Computed values

LAK gives CoPtCu (P3m1) (+0.8% biaxial strain in the (0001) plane) a magnetic moment per atom of 0.76 μB per atom. DFT (PBE) gives Ta7Fe6B2C6 (P6/m) a magnetic moment per atom of 0.20 μB per atom. DFT (r2SCAN) predicts that AgNiGe2O6 (C2/c) has a magnetic moment per atom of 0.00 μB per atom. AM05 predicts that VSnS4 (Cmmm) has a magnetic moment per atom of 0.17 μB per atom. In the lab, Ni2MnSn (Fm-3m) shows a saturation moment per atom of 1.02 μB. DFT (r2SCAN) gives Heusler Ni2MnSn (Fm-3m) a magnetic moment per atom of 1.11 μB per atom. DFT (PBE) predicts that chromium nitride (CrN) (Fm-3m) (on the lattice of NbN) has a magnetic moment per atom of 1.46 μB per atom. In experiments on Fe (Im-3m), the saturation moment per atom is 2.22 μB (bulk). revTPSS predicts that ferrite (iron) has a magnetic moment per atom of 2.20 μB per atom. DFT (PBEsol) predicts that Y2MnCrO6 (P-6m2) has a magnetic moment per atom of 0.70 μB per atom. WC predicts that VZr2N3 (I4/mmm) (on the lattice of HfZr2N3) has a magnetic moment per atom of 0.29 μB per atom. DFT (PBEsol) gives a sheet of Ti2Cl3Br3 a magnetic moment per atom of 0.25 μB per atom. DFT (PBEsol) predicts that Mn5Ga3Al2 (C2/m) (spins alternating (010) planes) has a magnetic moment per atom of 0.00 μB per atom. DFT (PBE) gives manganese metagermanate (MnGeO3) (R3c) (-2.4% biaxial strain in the (0001) plane) a magnetic moment per atom of 0.00 μB per atom. RPBE predicts that MnFePd6 (P4/mmm) (+1.5% biaxial strain in the (001) plane, other dimensions held) has a magnetic moment per atom of 1.10 μB per atom. DFT (r2SCAN) gives Cs2KFe2O4 (Cc) a magnetic moment per atom of 1.00 μB per atom. DFT (PBE) gives NbV6Ru6B8 (P6/m) a magnetic moment per atom of 0.00 μB per atom. In experiments on Fe0.5Ni0.5 (alloy, Fm-3m), the saturation moment per atom is 1.65 μB (magnetisation). DFT (PBEsol) predicts that FeNi (R-3m) has a magnetic moment per atom of 1.59 μB per atom.